Simulation summary

At the TPSS level, Zr$_{3}$Si$_{3}$N$_{8}$ (space group P$\bar{6}$) ((0001)-plane biaxial strain: +1.6%, cell clamped out of plane) shows a calculated minimum vertical band gap of 2.159 eV. At the GLLB-SC level, In$_{3}$AlP$_{3}$As (space group P3m1) (+1.5% uniaxial strain parallel to [0001]) shows a calculated minimum vertical band gap of 1.150 eV. According to GGA-PBE, wurtzite ZnS (space group P6$_{3}$mc) has a calculated minimum vertical band gap of 2.206 eV. Measurements on it find a band gap of 3.91 eV (2H, 2 K, gap at Gamma). According to HSE06@PBE, BaCaLuAsO$_{6}$ (space group P4$_{2}$/mmc) has a calculated minimum vertical band gap of 4.875 eV. According to HSE06@PBE, CdCl$_{2}$ (space group R$\bar{3}$m) (biaxially strained by +3% in the (0001) plane) has a calculated minimum vertical band gap of 4.555 eV. Experiment gives unstrained CdCl2 (R-3m) a band gap of 6.4 eV (single crystal, near-normal-incidence reflectance). At the HSE06 level, ZrTiO4 (space group Cmmm) shows a calculated minimum vertical band gap of 3.919 eV. Experiment gives ZrTiO4 (alloy, Pbcn) a band gap of 3.65 eV (diffuse reflectance at room temperature). At the r²SCAN level, Al2In2BiAs2Sb (space group Pmm2) (remark: doubtful: the gap is so narrow that the bands may be crossed or inverted) shows a calculated minimum vertical band gap of 0.119 eV. According to GW (G0W0 from PBE), InAlPAs (space group P3m1) (uniaxial [11$\bar{2}$0] strain of +4.5%, laterally clamped) has a calculated minimum vertical band gap of 0.784 eV. At the HSE06@PBE level, rocksalt RbCl (space group Fm$\bar{3}$m) (at 3 gigapascals) shows a calculated minimum vertical band gap of 6.665 eV. In experiments on RbCl (rocksalt, Fm-3m) at ambient pressure, the band gap is 8.2 eV (80 K, direct, Γ15(3/2)-Γ1 interband threshold, optical absorption). According to GGA-PBEsol, OsRuAs$_{4}$ (space group P2/m) (uniaxial [001] strain of +1.5%, laterally clamped) has a calculated minimum vertical band gap of 0.693 eV. According to GGA-PBE, 2H-CuInO$_{2}$ (space group P6$_{3}$/mmc) has a calculated minimum vertical band gap of 0.589 eV. At the GW (G0W0 from PBE) level, cubic BaF$_{2}$ (space group Fm$\bar{3}$m) shows a calculated minimum vertical band gap of 9.517 eV. In experiments on it, the smallest direct gap is 11.0 eV (far-UV reflectance). According to PBE+D3(BJ), ordered GaSe$_{0.75}$S$_{0.25}$ (space group P3m1) has a calculated minimum vertical band gap of 0.973 eV. At the GGA-PBE level, ZnGeTi$_{2}$O$_{6}$ (space group R3) shows a calculated minimum vertical band gap of 1.994 eV. According to HSE06, Ge$_{8}$SSe$_{4}$Te$_{3}$ (space group Pm) has a calculated minimum vertical band gap of 1.116 eV. At the PBE0@PBE level, Ge$_{2}$N$_{2}$O (space group Cmc2$_{1}$) shows a calculated minimum vertical band gap of 5.207 eV. At the HSE06@PBE level, alpha-GaN shows a calculated minimum vertical band gap of 3.207 eV. In experiments on it, the band gap is 3.5 eV (hexagonal, 0 K). At the r²SCAN level, MgAs2O6 (space group Cmmm) shows a calculated minimum vertical band gap of 0.687 eV. According to GGA-PBEsol, ilmenite-type NaBiO$_{3}$ has a calculated minimum vertical band gap of 1.328 eV. At the LDA level, AlB$_{3}$N$_{4}$ (space group Pmm2) shows a calculated minimum vertical band gap of 2.712 eV. According to GLLB-SC, ScGeBi$_{3}$Te$_{7}$ (space group P3m1) has a calculated minimum vertical band gap of 1.390 eV. According to LAK, ordered In$_{0.5}$Ga$_{0.5}$N (space group P3m1) has a calculated minimum vertical band gap of 0.870 eV. Experimentally, In0.5Ga0.5N (alloy, wurtzite, P63mc) has a band gap of 1.75 eV (film, 295 K, optical absorption). According to HSEsol, an ultrathin sheet of ZrSnS$_{4}$ has a calculated minimum vertical band gap of 1.633 eV. According to GFN1-xTB (tight binding), GeSi$_{2}$N$_{4}$ (space group Pm) (sheared by +4.5% between the [010] and [100] axes) has a calculated minimum vertical band gap of 3.926 eV.